When C5H5BO4 (space group P21/c, monoclinic) (+2.4% biaxial strain in the (001) plane) is calculated with r2SCAN+D3(BJ), the maximum first-shell bond length around boron is 1.363 Å.

When AlGeTaO6 (space group P42nm, tetragonal) is calculated with OFR2, the ΔE_f is -2.55 eV atom⁻¹.

We ran DFT (LDA) on phi-AgIn2 (-0.75% uniaxial strain along [001]) and found that its N(E) within ~0.2 eV of E_F is 0.384 states/eV per atom.

When HfSnPtTe6 (space group Cm, monoclinic) is calculated with DFT (r2SCAN), the volume is 32.1 Å³/atom.

When CdSbSe2Cl (space group C2/m) (on the lattice of CdSbS2Cl) is calculated with DFT (PBEsol), the calculated E_g is 1.22 eV.

We ran hybrid DFT (HSE06) on Fe4PtPdNi2 (space group Cmmm) (at 10 GPa) and found that its net spin moment is 1.87 μB/atom.

Experiment gives unstrained CdSnO3 (Pnma) a band gap of 3.0 eV (powder). We ran DFT (LDA) on cadmium metastannate (CdSnO3) (space group R-3c, rhombohedral) (-1% biaxial strain in the (0001) plane) and found that its calculated minimum direct energy gap is 0.743 eV.

When TiNbAl6 (space group Cmmm, orthorhombic) is calculated with DFT (LDA) (remark: doubtful: it includes the strain energy of another functional's geometry), the ΔE_f is -0.43 eV atom⁻¹.